At the HISS level, orthorhombic SrCuO2 shows a magnetic moment of 0.25 Bohr magnetons per atom.
According to HSE06+D3(BJ), BaMnAs in P4/nmm, No. 129 (remark: doubtful: it relaxed to a cell whose proportions differ from the given one's by over 8%) has a magnetic moment of 1.34 Bohr magnetons per atom.
According to r2SCAN+SOC, Gd2Si2O7 in C2/m, No. 12 has a magnetic moment of 1.27 Bohr magnetons per atom.
According to DFT (PBEsol), LiCo2GaO4 in I-42m, No. 121 (remark: not the ground state) has a magnetic moment of 0.75 Bohr magnetons per atom.
At the DFT-LDA level, Ba2SrRuO6 in I4/m, No. 87 (remark: not the ground state) shows a magnetic moment of 0.19 Bohr magnetons per atom.
At the r2SCANh level, Cs2MoF5 in P4/mmm, No. 123 ((001) in-plane biaxial strain of +1.5%) (remark: not the ground state) shows a magnetic moment of 0.38 Bohr magnetons per atom.
At the HSE06 hybrid DFT level, Sc2CrN3 in C2/m, No. 12 (remark: doubtful: the cell isn't fully relaxed) shows a magnetic moment of 0.00 Bohr magnetons per atom.
At the r2SCAN+rVV10 level, Nb2Mn3Sn in R-3m (on the lattice of Nb2Mn3Ge) shows a magnetic moment of 0.72 Bohr magnetons per atom.
At the r2SCAN meta-GGA level, BeMn3O6 in R3, No. 146 shows a magnetic moment of 0.10 Bohr magnetons per atom.
Experimentally, unstrained NiTiO3 (R-3) has a saturation moment per atom of 0.446 μB (in a saturating field, 1.5 K, pulsed-field magnetisation). At the r2SCAN0 level, ilmenite NiTiO3 (ε_[1-100] = +3%, uniaxial) (remark: not the ground state) shows a magnetic moment of 0.40 Bohr magnetons per atom.
According to DFT (PBEsol), GdIr3Pt2 in P6/mmm has a magnetic moment of 1.15 Bohr magnetons per atom.
At the HSE06 hybrid DFT level, CoPt4 in I4/m shows a magnetic moment of 0.80 Bohr magnetons per atom.
At the HSE06 hybrid DFT level, VGa2F4 in I4/mmm shows a magnetic moment of 0.29 Bohr magnetons per atom.
In experiments on LaMn2Ge2 (I4/mmm), the saturation moment per atom is 0.62 μB (single crystal, 0 K, magnetization). According to MS-PBEl, LaMn2Ge2 in Fmmm, No. 69 has a magnetic moment of 1.55 Bohr magnetons per atom.
According to DFT (PBEsol), Tm2In in P63/mmc has a magnetic moment of 0.94 Bohr magnetons per atom.
At the HSE06 hybrid DFT level, CrCu3Te4 in P-43m shows a magnetic moment of 0.15 Bohr magnetons per atom.
At the DFT (PBEsol) level, L10 IrMn in P4/mmm, No. 123 shows a magnetic moment of 0.00 Bohr magnetons per atom.
At the r2SCAN meta-GGA level, Gd3GaO in P-4m2, No. 115 (at the lattice parameters of Gd3AlO) shows a magnetic moment of 0.00 Bohr magnetons per atom.
At the DFT (PBEsol) level, MnGa in Pm-3m, No. 221 shows a magnetic moment of 0.90 Bohr magnetons per atom.
At the OFR2 level, Ni7Au in Fm-3m, No. 225 shows a magnetic moment of 0.51 Bohr magnetons per atom.
At the AM05 level, WNi4 in R-3m, No. 166 shows a magnetic moment of 0.32 Bohr magnetons per atom.
According to DFT-LDA, MnGa4 in Im-3m, No. 229 (+2% biaxial (111) strain at constant perpendicular cell length) has a magnetic moment of 0.00 Bohr magnetons per atom.
In experiments on unstrained TiCo2Ge (Fm-3m), the saturation moment per atom is 0.5 μB (low temperature compared to Tc, SQUID magnetometry). At the r2SCAN meta-GGA level, TiCo2Ge in Fm-3m, No. 225 (+2% biaxial (110) strain at constant perpendicular cell length) shows a magnetic moment of 0.50 Bohr magnetons per atom.
Experiment gives Fe3N (P6322) a saturation moment per atom of 1.5 μB (ε). According to DFT (PBEsol), Fe3N in P6_322, No. 182 has a magnetic moment of 1.44 Bohr magnetons per atom.